Calculated properties

compound & symmetry & case & functional & remark & computed band gap [eV] & observed \\
\hline
BeSiO3 & Cc, No. 9 & - & DD-RSH-CAM & - & 10.25 & - \\
CuTa3O8 & P2_1/c, No. 14 & - & HSE06 hybrid DFT & - & 2.82 & - \\
ZnIn2SnP4 & I-42m, No. 121 & - & DD-r²SCANH with spin-orbit coupling & - & 1.52 & - \\
Pb4Zr3TiO12 (PZT 75/25) & R3m, No. 160 & - & HSE06 hybrid DFT & - & 4.06 & - \\
Ba2DyBiO6 & R-3, No. 148 & - & HSE06 hybrid DFT & 4f levels left out & 3.93 & - \\
CuZnAuSiTe4 & I-4, No. 82 & - & r2SCAN meta-GGA & - & 0.63 & - \\
Zn4H2SCl4 & P3m1 & - & HSE06 hybrid DFT & - & 4.85 & - \\
ZnBeTe2 & P-4m2, No. 115 & - & HSE06 hybrid DFT & - & 2.53 & - \\
Ga2Te3 (digallium tritelluride) & I-42d, No. 122 & - & r²SCAN+rVV10 & - & 0.84 & Ga2Te3 (defect zincblende, F-43m): band gap = 1.35 eV \\
Na2VTe2 & R-3m, No. 166 & - & HSE06+D3 & - & 2.44 & - \\
ZnCN2 (zinc cyanamide) & I-42d, No. 122 & - & DD-r²SCANH with spin-orbit coupling & - & 6.10 & band gap = 4.32 eV (indirect gap) \\
NaMgH3 & Pnma & - & HSE06+D3 & - & 5.19 & - \\
Y2AlTeSeBr3Cl2 & C2/c, No. 15 & - & HSE06 hybrid DFT & - & 3.55 & - \\
ZnGeTeO6 & P312, No. 149 & - & DD-r²SCANH with spin-orbit coupling & - & 5.24 & - \\
Li8Al6Ti7Nb8WO50 & P1 & no spin & r2SCAN meta-GGA & - & 2.11 & - \\
CaSnSCl2 & Imm2 & - & HSE06 hybrid DFT & - & 3.02 & - \\